PBE+U gives Mn4Pb2O9F2 (C2/m) a V/N of 12.0 Å³/atom. DFT (PBEsol) predicts that YbNaS2 (R-3m, rhombohedral) (-2% [0001] uniaxial strain) has a V/N of 21.0 Å³/atom. Measurements on unstrained YbNaS2 (R-3m) find a volume of 21.68 Å³/atom (293 K, diffraction). DFT (PBE) gives NbTa3C4 (P-6m2, hexagonal) a V/N of 13.2 Å³/atom. PBE+U predicts that Li5Ca2Eu2As5 (Cmcm) has a V/N of 22.0 Å³/atom. DFT (PBEsol) predicts that W2VGe3Si3 (Cm, monoclinic) has a V/N of 13.9 Å³/atom. PET-OMat-S (machine-learned potential) gives Al2GaN3 (P3m1, trigonal) (ε_biax = +1% in the (11-20) plane) a V/N of 11.2 Å³/atom. PBEsol+D3(BJ) gives Sn2CTe6 (C222, orthorhombic) a V/N of 39.8 Å³/atom. PET-MAD-S 1.6 (machine-learned potential) gives MoReO6 (P2_1/m, monoclinic) a V/N of 13.4 Å³/atom. DFT (PBE) gives GeSiO4 (I-4, tetragonal) a V/N of 15.9 Å³/atom. SevenNet-l3i5 (machine-learned potential) predicts that NbVW2 (P2/m) (P2/m order with 50% unlike pairs) has a V/N of 15.9 Å³/atom. MEAM (force field) predicts that tetrataenite (FeNi) has a V/N of 11.5 Å³/atom. In experiments on it, the volume is 11.49 Å³/atom (diffraction). PET-OMat-S (machine-learned potential) gives delafossite CuPrO2 (-2% [1-100] uniaxial strain) a V/N of 17.7 Å³/atom. In experiments on unstrained CuPrO2 (R-3m), the volume is 17.34 Å³/atom (diffraction). PBEsol+D3 gives MgZnO2 (P3m1) (-1% biaxial strain in the (0001) plane) a V/N of 11.7 Å³/atom. DFT (PBEsol) gives SnSi7C8 (P3m1, trigonal) (ε_biax = -1.2% in the (0001) plane) a V/N of 10.8 Å³/atom. PET-MAD-S 1.6 (machine-learned potential) gives In2Ga2Sr (Imm2, orthorhombic) a V/N of 25.0 Å³/atom. DFT-LDA predicts that Co7Ti4Ge6 (Im-3m, cubic) (at 8 gigapascals) has a V/N of 11.9 Å³/atom. DFT (PBEsol) predicts that FeB-type TiSi (+1.5% [100] uniaxial strain) has a V/N of 14.6 Å³/atom. DFT (PBE) predicts that ZrO2 (P42/nmc) (remark: doubtful) has a V/N of 11.4 Å³/atom. Experiment gives it a volume of 11.13 Å³/atom (diffraction). DFT (PBE) predicts that K2O6BrCl (Cm, monoclinic) has a V/N of 17.3 Å³/atom. rigid-ion Morse (force field) gives TiBaO3 (Amm2, orthorhombic) (+3% [010] uniaxial strain) (remark: doubtful) a V/N of 13.0 Å³/atom. When unstrained TiBaO3 (Amm2) is measured, the volume is 12.87 Å³/atom (diffraction). DFT (PBEsol) gives Al3InP2As2 (Pmm2, orthorhombic) (ε_biax = +3% in the (010) plane) a V/N of 23.8 Å³/atom. DFT (PBEsol) gives α-quartz-type GaAsO4 (P3121) a V/N of 13.8 Å³/atom. Experimentally, it has a volume of 13.63 Å³/atom (293 K, diffraction). PET-OMat-S (machine-learned potential) gives LaFeS3 (Pm-3m) a V/N of 19.0 Å³/atom. DFT (PBEsol) gives TiHfO4 (Pmn2_1, orthorhombic) (ε_biax = -2.4% in the (010) plane) a V/N of 18.0 Å³/atom. r2SCAN meta-GGA gives Pb3La5 (P6_3/mcm, hexagonal) a V/N of 35.6 Å³/atom. DFT (PBEsol) predicts that VTaO5 (P2_1/m, monoclinic) (ε_biax = +2.4% in the (001) plane) has a V/N of 13.2 Å³/atom. Experimentally, unstrained VTaO5 (Pnma) has a volume of 16.19 Å³/atom (diffraction). DFT (PBE) predicts that GaSn (Aem2, orthorhombic) has a V/N of 26.6 Å³/atom. PET-OMAD-S (machine-learned potential) gives PdAuSb8 (C222) a V/N of 25.3 Å³/atom. DFT (PBE) gives ZnNiLa2O6 (R-3, rhombohedral) a V/N of 11.9 Å³/atom. DFT (PBE) gives fcc Co a V/N of 11.0 Å³/atom. Measurements on it find a volume of 11.17 Å³/atom (diffraction). PBE+D3(BJ) predicts that GaB3N2P2 (Pmm2) has a V/N of 13.0 Å³/atom. rev-vdW-DF2 gives HfPbO2S (P4/mmm, tetragonal) a V/N of 17.4 Å³/atom.